First-principles data

At the DFT-LDA level, the (100) surface of Cu2Zn (C2/m) (7.9 Å film) shows a calculated band gap of 0.00 eV.

At the DFT-LDA level, SnSiGe2 (R3m) shows a density of states within about 0.4 eV of the Fermi level of 0.056 states/eV per atom.

According to MACE-MPA-0 (machine-learned potential), the (100) face of PtNiSi2 (Pmn2_1) (3.5 Å film) has a surface energy of 1.35 J/m2.

At the SevenNet-0 (machine-learned potential) level, the neutral Sb vacancy (site 1 of 2) in hexagonal GeSb4Te7 (P-3m1) (36-atom cell, from the pure elements) (remark: doubtful: it includes the strain energy of another functional's geometry) shows a formation energy of 0.87 eV.

At the HSE06@PBE level, the (10-10) face of wurtzite MgO (P6_3mc) (5.7 Å film) shows a calculated smallest direct gap of 4.650 eV. Experiment gives bulk MgO (rock-salt, Fm-3m) a band gap of 7.8 eV (approximate).

According to PET-OMat-S (machine-learned potential), WMoN2 (Pmm2) has a shear modulus (Hill average) of 133.5 GPa and a Young's modulus (Hill average) of 355.6 GPa.

At the GGA-PBEsol level, the (001) surface of ZnSeO4 (P2/c) (9.6 Å film) (remark: doubtful: the cells may differ in a second way, such as a distortion that only some of them made, so their differences needn't come from the stated change) shows an electron affinity of 5.49 eV.

According to GGA-PBE, the (11-20) face of ScInN2 (P3m1) (3.5 Å film) (remark: doubtful: it includes the strain energy of another functional's geometry) has a surface energy of 1.30 J/m2.

At the GGA-PBE level, the (110) surface of CoRhAl2 (P4/mmm) (10.4 Å film) shows a calculated band gap of 0.00 eV.

At the DFT-LDA level, the (100) face of NiCu6 (C2/m) (8.3 Å film) shows a work function of 4.97 eV.

At the r2SCAN meta-GGA level, Hf3TaSe7Te (P3m1) shows a density of states within about 0.4 eV of the Fermi level of 0.255 states/eV per atom.

At the r2SCAN meta-GGA level, ε-Au3In shows a lattice constant a of 4.726 Å, a lattice constant b of 6.008 Å and a lattice constant c of 5.193 Å. As measured, it has a = 4.746, b = 5.864, c = 5.168 Å (diffraction, on the paper's own axes).